{"compound": "pyrochlore Lu2V2O7", "space_group": "Fd-3m", "system": "at 3 GPa", "method": "r²SCAN", "DOS within ~0.4 eV of EF [states/eV per atom]": 0.222, "spin polarization near EF [%]": 99.97, "largest local spin magnetic moment μ_spin [μB]": 0.884, "experimental value": "Lu2V2O7 (Fd-3m) at ambient pressure: ordered moment 0.97 μB (powder, for V, 5 K, SQUID saturation moment per V)"}